First-principles data

Ba4Pd3Cu (Pmm2), Li substitutional on Pd (Li_{Pd}) (site 1 of 3), substitution level 1/12 | r2SCAN+rVV10 | DOS near E_F (about ±0.4 eV) 0.504 states/eV per atom
silicon diarsenide, neutral vacancy on the As sublattice (V_{As}) (site 3 of 4) in a sheet, As-rich environment, 48 atoms per supercell | GGA-PBEsol | defect formation energy 1.77 eV
MgPt2Si2 (C2/m) | r²SCAN | volume 16.5 Å3/atom
SrAg2SbAs (P4/nmm), (100)-oriented surface, 11.5 Å thin film | HISS | DOS near E_F (about ±0.2 eV) 0.370 states/eV per atom
CdHgZn3Te5 (Cm), (010)-oriented surface, 6.6 Å thin film | HSE | electron affinity χ 3.43 eV
TaSnPtS6 (Cm), 2D sheet, 2L | HSEsol | calculated energy band gap 0.00 eV
Hf2N2O (P21/m), (010) surface, 3.4 Å film | r2SCAN+rVV10 | ionization energy 5.05 eV
NbMoSn4 (I4/mcm), Al substitutional on Sn (Al_{Sn}), with 12.5% aluminum | OFR2 | DOS near E_F (about ±0.4 eV) 0.608 states/eV per atom
Ti6CuGa2 (P-62m), (10-10)-oriented surface, 6.3 Å thin film | HSEsol | calculated energy band gap 0.00 eV
Ba3SrBi4O10 (Pmc21) | HSE (remark: doubtful: it includes the strain energy of another functional's geometry) | enthalpy of mixing ΔH_mix from the Pnma end members Sr2Bi2O5 and Ba2Bi2O5 2.680 meV per atom
ZrTiMnRu (F-43m) | GGA-PBEsol | volume 14.8 Å3/atom
VW2Si6 (C222), (001)-oriented surface, 19.3 Å thin film | optB88-vdW | calculated energy band gap 0.00 eV
WTiMo2S8 (P3m1), Cr substituting for Mo (site 1 of 2), 1 in 6 | rVV10 | DOS near E_F (about ±0.4 eV) 0.168 states/eV per atom
bismuth niobate (P-1), Si substitutional on Bi (Si_{Bi}) (6-fold site), substitution level 1/4 | GGA-PBEsol | ΔE_sub -0.62 eV
Ni3AuInBi (P3m1) | r²SCAN | DOS near E_F (about ±0.4 eV) 0.540 states/eV per atom
Mg5S4Se (I4/mmm), (100) surface, 3.7 Å film | HISS | ionization energy 6.01 eV
Pt12HfIn7 (P3m1), middle impurity pair | optB88-vdW | DOS near E_F (about ±0.4 eV) 0.252 states/eV per atom
BaCa2Mg (P4/mmm) | BEEF-vdW | DOS near E_F (about ±0.4 eV) 1.260 states/eV per atom
Bi3InSe6 (P21/m) | HSE | calculated energy band gap 0.71 eV [experiment: Bi1.5In0.5Se3 (alloy, R-3m): band gap = 0.6 eV (film, optical)]
HfZrCN (P3m1), (11-20)-oriented surface, 4.8 Å thin film | AM05 | DOS near E_F (about ±0.2 eV) 0.567 states/eV per atom
BaIrGe (P4/nmm), Si substitutional on Ge (Si_{Ge}), substitution level 1/16 | BEEF-vdW (remark: doubtful: it includes the strain energy of another functional's geometry) | ΔE_sub -0.45 eV
In2Ga3AlN6 (R3), O substitutional on N (O_{N}) (site 4 of 4), substitution level 1/12 | r²SCAN | ΔE_sub -1.17 eV
fergusonite lutetium niobate (C2/c), Ru substitutional on Nb (Ru_{Nb}), with 12.5% ruthenium | HSE | lattice parameter a 6.945 Å | lattice parameter b 10.86 Å | c-axis length 5.021 Å | average of the 4 shortest interatomic distances from the doping site 1.849 Å | relative variation of the volume per atom -0.398 %
Ta3Nb2Te4 (Cm) | HSE | E_f -0.35 eV atom⁻¹